When GeO₂ (germanium oxide) (C2/m) (+1% uniaxial strain along [001], other dimensions held) is calculated with DFT-PBEsol (remark: doubtful), the orientationally averaged effective hole mass (harmonic average) is 3.848 m₀. We ran BEEF-vdW on TaSn₃SSe₇ (P3m1) (-0.5% biaxial strain in the (0001) plane) and found that its mean atomic volume is 27.5 Å3/atom. We ran r²SCAN+D3(BJ) on Cs₃H₂F (Cmcm) and found that its mean atomic volume is 29.5 Å3/atom. When GaAl₄N₂As₃ (R3m) is calculated with DFT-r2SCAN, the electronic DOS in a window of about ±0.2 eV centered on the Fermi energy is 0.057 states/eV per atom. We ran DFT-HSE06 on YNi2TaO6 (R3) and found that its enthalpy of formation is -2.57 eV atom⁻¹. We ran DFT-PBEsol on AuNi₂VS₄ (P4̄2m) and found that its enthalpy of formation is -0.54 eV atom⁻¹. When LuZrNO2 (Imma) is calculated with B1WC, the threshold energy for strong absorption (10 per micrometer) is 3.444 eV, the reflectance R at λ = 589 nm is 19.43 %, the 589 nm refractive index is 2.573, the extinction coefficient at 589 nm is 0.085, the 193 nm refractive index is 2.254 and the extinction coefficient at 193 nm is 0.984. We ran PET-OMat-S (machine-learned potential) on ordered W₁.₅Mo₀.₅CuRu₅ (P4/mmm) and found that its VRH shear modulus G is 126.4 GPa, its polycrystalline Young's modulus (Hill) is 328.1 GPa, its elastic stiffness coefficient c11 is 470.0 GPa, its elastic stiffness coefficient c12 is 106.5 GPa, its elastic stiffness coefficient c13 is 228.0 GPa and its elastic stiffness coefficient c33 is 373.4 GPa. We ran DFT-PBEsol on SrCo₂O₃ (Cmmm) (remark: doubtful) and found that its largest local spin magnetic moment μ_spin is 1.255 μB. We ran MACE-MPA-0 (machine-learned potential) on Au₂GaSn₂ (Cmc2₁) (-2.4% uniaxial strain along [010]) and found that its mean atomic volume is 25.1 Å3/atom. In the lab, Li2S (Pnma) shows a bulk modulus of 137 GPa (anti-PbCl2 type). When Li2S (Pnma) is calculated with DFT-r2SCAN, the bulk modulus K is 42 GPa. As measured, VFe (Pm-3m) has a saturation moment per atom of 0.41 μB (saturation magnetisation). We ran r²SCAN+SOC on VFe (P4/mmm) (remark: doubtful) and found that its net spin moment is 0.41 Bohr magnetons per atom. We ran DFT-PBEsol on Hf₂AuAs₄ (P4̄m2) (on the lattice of Hf2CuAs4) and found that its electronic DOS in a window of about ±0.2 eV centered on the Fermi energy is 0.250 states/eV per atom. We ran DFT-PBEsol on Rh₂AuGe (Fm3̄m) and found that its electronic DOS in a window of about ±0.2 eV centered on the Fermi energy is 0.622 states/eV per atom and its average electron speed at the Fermi level is 3.721 10⁵ m/s. We ran DFT (LDA) on ZrPtSe₂Te₂ (Cm) and found that its electronic DOS in a window of about ±0.2 eV centered on the Fermi energy is 0.247 states/eV per atom. When ordered AlP₀.₄As₀.₂Sb₀.₄ (Imm2) (at 6 GPa) is calculated with TASK, the calculated smallest valence-to-conduction band gap at the same k-point is 1.712 eV. When BiO₂ (dibismuth tetroxide) (I4₁/amd) is calculated with DFT-PBEsol, the electronic DOS in a window of about ±0.4 eV centered on the Fermi energy is 0.302 states/eV per atom and the total energy with respect to the rutile-type structure is 15.72 meV/atom. We ran DFT-PBEsol on Pd₈CuAgIn₆ (I4/mmm) and found that its enthalpy of formation is -0.44 eV atom⁻¹. When Lu₂NbVO₈ (C2) (at 3 GPa) is calculated with DFT-PBEsol, the median of the optical transition energies is 7.013 eV. When V₃Mo₄ (I4/mmm) (+1.5% biaxial strain in the (110) plane) is calculated with MS-PBEl, the electronic DOS in a window of about ±0.2 eV centered on the Fermi energy is 0.622 states/eV per atom. We ran DFT-r2SCAN on PbCdSn2S4 (P2/m) and found that its average nearest-neighbor distance at the 6-coordinate S site is 2.887 Å. When Cs₂NaCoC₆N₆ (Fm3̄m) (+2.4% biaxial strain in the (001) plane) is calculated with DFT-PBEsol (remark: doubtful), the m_e* is 6.15 m₀. We ran DFT-PBEsol on RuNi3Cu4 (Cmm2) (+2.25% shear strain between [010] and [100]) and found that its average nearest-neighbor distance is 2.460 Å, its shortest center-to-vertex distance in the Ru coordination polyhedron is 2.434 Å and its d_max from Ru to its first coordination shell is 2.605 Å. When MnGa2Se4 (I-4) (spins up-down-up-down) is calculated with DFT-HSE06, the net spin moment is 0.00 Bohr magnetons per atom.